Calculated properties

Formula	Symmetry	Case	lab value	Method	Remark	Result
PrLuSe3	Cmcm	using the r2SCAN-rVV10 relaxed structure	band gap 1.56 eV (powder, diffuse reflectance)	r2SCAN+rVV10 with independent particles and HSE06's gap, where absorption reaches 1 per μm	by direct transitions alone, 1.06 eV above the indirect gap; 4f levels left out	calculated optical bandgap 2.13 eV
RuO2	Pa-3	-	-	vdW-DF3-opt2	-	isotropic shear modulus 155 GPa; isotropic Young's modulus 397 GPa; orientation-averaged Poisson's ratio 0.278; C11 484 GPa; C12 206 GPa; C13 206 GPa